DFT results

Formula; Symmetry; Case; Theory; Remark; Result; lab value
NbSSe; P-6m2; -; GFN1-xTB (tight binding); -; density of states within about 0.2 eV of the Fermi energy 1.391 states/eV per atom; -
Hf2Zr3SiCN3; Imm2; -; DFT (PBE); -; density of states within about 0.2 eV of the Fermi energy 0.309 states/eV per atom; -
CaNi2P2; I4/mmm; +2.4% [001] uniaxial strain; r2SCAN meta-GGA; -; density of states within about 0.2 eV of the Fermi energy 0.435 states/eV per atom; -
MoC; Fm-3m; on the lattice of VC; DFT-LDA; -; density of states within about 0.2 eV of the Fermi energy 0.524 states/eV per atom; -
SnMoS2Se2; P3m1; -; PBE+D3(BJ); -; density of states within about 0.2 eV of the Fermi energy 0.244 states/eV per atom; -
CaHfRu4Ge4; C2/m; +1.2% shear strain between [001] and [010]; DFT (PBEsol); -; density of states within about 0.2 eV of the Fermi energy 0.536 states/eV per atom; -
Fe3Pt; P4/mmm; in the unit cell of Fe3Co; r2SCAN meta-GGA; -; "density of states within about 0.2 eV of the Fermi energy 0.644 states/eV per atom; Fermi-surface average of vF 3.982 10⁵ m/s; spin polarisation of the electronic states near the Fermi level -64.76 %; maximum site-projected spin moment 2.860 Bohr magnetons"; unstrained Fe3Pt (Cu3Au type, Pm-3m): ordered moment 2.7 μB (for Fe, 4.2 K, atomically ordered)
Ti; Fm-3m; -; r2SCAN meta-GGA; -; "density of states within about 0.2 eV of the Fermi energy 1.576 states/eV per atom; Fermi-surface average of vF 3.472 10⁵ m/s; VRH shear modulus G 39.69 GPa; Young's modulus E in the Hill approximation 106.7 GPa; structural energy difference ΔE relative to the hcp phase 71.09 meV per atom; Poisson's ratio (Hill) 0.344"; Ti (P63/mmc): shear modulus 44.8 GPa (polycrystal, 298 K), Young's modulus 103 GPa, Poisson's ratio 0.31 (polycrystal, 298 K)
Li3Sn2Bi2; C2/m; -; r2SCAN meta-GGA; -; density of states within about 0.2 eV of the Fermi energy 0.358 states/eV per atom; -
NiCo2Si6; P-3m1; -; DFT (PBEsol); -; density of states within about 0.2 eV of the Fermi energy 0.225 states/eV per atom; -
AuGaSSe; Cm; -; DFT-LDA; doubtful; density of states within about 0.2 eV of the Fermi energy 0.242 states/eV per atom; -
TiTa3Mo4; Cmm2; -0.5% biaxial strain parallel to (010); DFT-LDA; -; density of states within about 0.2 eV of the Fermi energy 0.935 states/eV per atom; -
Ge7C; P3m1; +1.6% biaxial strain in the (0001) plane; DFT (PBE); doubtful: the k-mesh, or the interpolation on it, may be too coarse; density of states within about 0.2 eV of the Fermi energy 0.090 states/eV per atom; -
ordered Sn2.5Ge0.5C2; R3m; -; r2SCAN+rVV10; -; density of states within about 0.2 eV of the Fermi energy 0.142 states/eV per atom; -
Sc2AlP3; P-6m2; -; DFT (PBEsol); -; density of states within about 0.2 eV of the Fermi energy 0.191 states/eV per atom; -
B2 FeAl; -; -; AM05; -; "density of states within about 0.2 eV of the Fermi energy 1.075 states/eV per atom; Fermi-surface average of vF 3.225 10⁵ m/s; spin polarisation of the electronic states near the Fermi level -68.99 %; maximum site-projected spin moment 0.676 Bohr magnetons"; ordered moment 0 μB (for Fe)
W2Rh3Co3; Amm2; +1% [001] uniaxial strain; DFT (PBEsol); -; "density of states within about 0.2 eV of the Fermi energy 0.668 states/eV per atom; spin polarisation of the electronic states near the Fermi level -8.10 %; maximum site-projected spin moment 0.569 Bohr magnetons; σ (uniaxial, tension positive) 3.908 GPa"; -
TiAl3-type TaGa3; -; -1% biaxial strain parallel to (001); DFT (PBE); -; "density of states within about 0.2 eV of the Fermi energy 0.189 states/eV per atom; E_strained − E_unstrained 2.862 meV per atom; avg. in-plane stress (+ = tension) -3.067 GPa"; -
K2PbClF6; Fm-3m; -; r2SCAN meta-GGA; -; density of states within about 0.2 eV of the Fermi energy 0.863 states/eV per atom; -
CdRuP2; R3m; -; DFT (PBEsol); doubtful: the average over energy may be far from the value at the Fermi level itself, and can even change the other way; density of states within about 0.2 eV of the Fermi energy 0.798 states/eV per atom; -
LaFePS; P4/nmm; -; WC; -; density of states within about 0.2 eV of the Fermi energy 0.556 states/eV per atom; -
TiW; Pm-3m; -; DFT (PBE); -; "density of states within about 0.2 eV of the Fermi energy 1.686 states/eV per atom; Fermi-surface average of vF 4.426 10⁵ m/s"; -
SrPb3; Pm-3m; +1% biaxial strain parallel to (111); DFT (PBEsol); -; "density of states within about 0.2 eV of the Fermi energy 0.346 states/eV per atom; E_strained − E_unstrained 1.453 meV per atom; avg. in-plane stress (+ = tension) 0.793 GPa"; -
CoPdSi2; P2_1; -2.4% [100] uniaxial strain; DFT (PBEsol); -; "density of states within about 0.2 eV of the Fermi energy 0.421 states/eV per atom; E_strained − E_unstrained 3.651 meV per atom; σ (uniaxial, tension positive) -3.999 GPa"; -
BaCd2Sb2; P-3m1; -; DFT (PBE); doubtful; density of states within about 0.2 eV of the Fermi energy 0.044 states/eV per atom; -
TiN; Fm-3m; in the unit cell of HfN; DFT (PBE); -; "density of states within about 0.2 eV of the Fermi energy 0.572 states/eV per atom; Fermi-surface average of vF 5.575 10⁵ m/s; VRH shear modulus G 95.16 GPa; Young's modulus E in the Hill approximation 219.9 GPa; c11 188.2 GPa; c12 65.55 GPa"; "unstrained TiN (NaCl type, Fm-3m): Young's modulus 390 GPa; unstrained TiN (cubic, Fm-3m): shear modulus 192 GPa"
Zr2Si3C3Sn2; R3m; in the unit cell of Ge2Si3C3Sn2; r2SCAN meta-GGA; -; density of states within about 0.2 eV of the Fermi energy 0.305 states/eV per atom; -
hcp Nb; -; -; r2SCAN meta-GGA; -; "density of states within about 0.2 eV of the Fermi energy 1.317 states/eV per atom; Fermi-surface average of vF 5.129 10⁵ m/s"; -
ordered SnSe0.5Te1.5; P3m1; -; LAK; -; density of states within about 0.2 eV of the Fermi energy 0.477 states/eV per atom; -
VSnS4; Cmmm; on the lattice of NbSnS4; PW91; -; "density of states within about 0.2 eV of the Fermi energy 0.557 states/eV per atom; spin polarisation of the electronic states near the Fermi level 77.00 %; maximum site-projected spin moment 1.463 Bohr magnetons"; -
Ti2NiSi; I-4m2; in the unit cell of Mn2NiSi; DFT (PBEsol); -; "density of states within about 0.2 eV of the Fermi energy 0.693 states/eV per atom; Fermi-surface average of vF 2.341 10⁵ m/s; maximum site-projected spin moment 0.000 Bohr magnetons"; -
CuZn2Te3; P3m1; at 2 GPa; PBE+D3+SOC; -; density of states within about 0.2 eV of the Fermi energy 0.373 states/eV per atom; -